According to SevenNet-l3i5 (machine-learned potential), YTiO3 (space group R3c) has a bulk modulus of 141 GPa. When YTiO3 (GdFeO3-type perovskite, Pnma) is measured, the bulk modulus is 163 GPa (isothermal, from high-pressure compression).
According to DFT (PBEsol), AlIn2PSb2 (space group I-4m2, #119) has a formation energy of -0.1 eV per atom.
According to MACE-MPA-0 (machine-learned potential), ordered InP0.5As0.5 (space group F-43m, #216) has a volume of 28 Å³ per atom.
At the DFT (PBEsol) level, a freestanding sheet of GeSSe (on the lattice of SnSSe) (remark: doubtful) shows an electron affinity of 5.9 eV.
At the DFT (PBE) level, cubic O3SrTi (space group Pm-3m, #221) (+3% biaxial strain in the (001) plane) (remark: without LO-TO splitting) shows a highest zone-center phonon of 505 cm⁻¹. In experiments on unstrained O3SrTi (cubic perovskite, Pm-3m), the highest zone-centre phonon is 546 cm⁻¹ (earlier experimental reports).
At the PET-OMat-S (machine-learned potential) level, CoIr7Sc4 (space group C2/m, #12) shows a formation energy of -0.7 eV per atom.
At the PET-OMat-S (machine-learned potential) level, AlIn2Sb3 (space group I-4m2, #119) shows a volume of 34 Å³ per atom.
According to LDA+U, Sr3ZrTiRuO9 (space group P3m1) has a magnetic moment of 0.1 μB per atom.